Calculated properties

We ran HSEsol on cooperite (platinum(II) sulfide) and found that its calculated band-gap energy is 1.65 eV. In the lab, it shows an optical gap of 1.4 eV (at an unstated temperature, by diffuse reflectance).